Calculated properties

According to DFT-r2SCAN, Cu3PS4 (Pmn21) (-1.5% biaxial strain in the (010) plane, other dimensions held) has an ε$_{s}$ of 9.8.

At the DFT-r2SCAN level, wurtzite cadmium selenide (remark: doubtful) shows an ε$_{s}$ of 9.8. Experiment gives CdSe (P63mc) a static permittivity of 9.7.

At the r2SCAN+D3(BJ)-ATM level, YLuV2O8 (I-4) shows an ε$_{s}$ of 15.6.

At the DFT-PBEsol level, zinc hexafluorotitanate (No. 225) ((001)-plane biaxial strain: +3%) shows an ε$_{s}$ of 14.2.

At the DFT-PBEsol level, Ba$_{2}$AlSbO$_{6}$ (No. 225) shows an ε$_{s}$ of 17.6.

According to DFT-PBEsol, CuInSiS$_{4}$ (No. 82) (+1% (001) biaxial strain, out-of-plane dimension fixed) has an ε$_{s}$ of 10.1.

At the r2SCAN+D3(BJ) level, germanium dioxide (No. 72) shows an ε$_{s}$ of 6.3. Experimentally, GeO2 (P42/mnm) has a static permittivity of 14.5 (single crystal, in the basal plane, infrared reflectance).

At the DFT-PBEsol level, CuInSiTe$_{4}$ (No. 82) (remark: doubtful) shows an ε$_{s}$ of 14.0.

At the DFT-PBEsol level, BaB$_{2}$HfO$_{6}$ (No. 148) shows an ε$_{s}$ of 14.0.

At the DFT-PBEsol level, Ba$_{2}$CaZn$_{3}$O$_{3}$S$_{3}$ (No. 146) (-4.5% (0001) biaxial strain, out-of-plane dimension fixed) shows an ε$_{s}$ of 10.4.

According to r2SCAN+D3(BJ)-ATM, spinel ZnGa2O4 (Fd-3m) (-1.5% uniaxial strain along [111], other dimensions held) has an ε$_{s}$ of 10.1. In the lab, unstrained ZnGa2O4 (Fd-3m) shows a static permittivity of 11.3 (single crystal, capacitance).

According to DFT-PBEsol, Fr$_{2}$LuAgBr$_{6}$ (No. 225) (uniaxially strained by +0.75% along [110]) has an ε$_{s}$ of 10.6.

According to DFT-PBEsol, Ba$_{3}$TiS$_{4}$O (No. 160) has an ε$_{s}$ of 13.0.

According to DFT-r2SCAN, KHS (R3m) has an ε$_{s}$ of 5.6.

At the DFT-PBEsol level, rubidium hydrosulfide (No. 63) ((001)-plane biaxial strain: +1%) shows an ε$_{s}$ of 6.5.

At the DFT-PBEsol level, Mg$_{3}$Zn$_{4}$S$_{7}$ (No. 160) shows an ε$_{s}$ of 8.1.

At the DFT-r2SCAN level, CaMg2P2O8 (P-3) shows an ε$_{s}$ of 6.8.

At the DFT-PBEsol level, Ca6SSe5 (C2/m) shows an ε$_{s}$ of 12.0.

According to DFT-PBEsol, Li$_{2}$SnN$_{2}$ (No. 164) has an ε$_{s}$ of 16.9.

According to DFT-PBEsol, KNa$_{4}$CuO$_{2}$Se (No. 123) has an ε$_{s}$ of 8.1.

At the DFT-r2SCAN level, SrNa$_{6}$F$_{8}$ (No. 148) shows an ε$_{s}$ of 5.6.

According to DFT-PBEsol, monoclinic scandium oxyfluoride has an ε$_{s}$ of 13.0.

According to SOGGA, lithium niobite (LiNbO$_{2}$) ((10-10)-plane biaxial strain: +1%) has an ε$_{s}$ of 14.8.

At the DFT-PBEsol level, BeZn$_{3}$S$_{4}$ (No. 38) shows an ε$_{s}$ of 8.7.

According to DFT-r2SCAN, ordered Ga$_{0.75}$Al$_{0.25}$N (No. 160) has an ε$_{s}$ of 9.4.

At the DFT (LDA) level, Na2LiTlI4 (Cmmm) (-1% biaxial strain in the (010) plane) shows an ε$_{s}$ of 11.5.

According to DFT-r2SCAN, chalcopyrite magnesium germanium phosphide has an ε$_{s}$ of 10.6.

According to DFT-r2SCAN, LiBaP (No. 187) (remark: doubtful) has an ε$_{s}$ of 21.2.

At the r2SCAN+D3(BJ)-ATM level, TiSnO$_{4}$ (No. 109) shows an ε$_{s}$ of 81.9.

At the DFT-PBEsol level, CsK3Au2Sb2 (Pm) (on the lattice of CsK3Au2As2) (remark: doubtful) shows an ε$_{s}$ of 12.3.

At the DFT-PBEsol level, Ga4P3As (P3m1) (+1% biaxial strain in the (11-20) plane, other dimensions held) (remark: doubtful) shows an ε$_{s}$ of 13.1.

According to DFT-PBEsol, La4Se3SCl4 (Pm) (remark: doubtful) has an ε$_{s}$ of 18.9.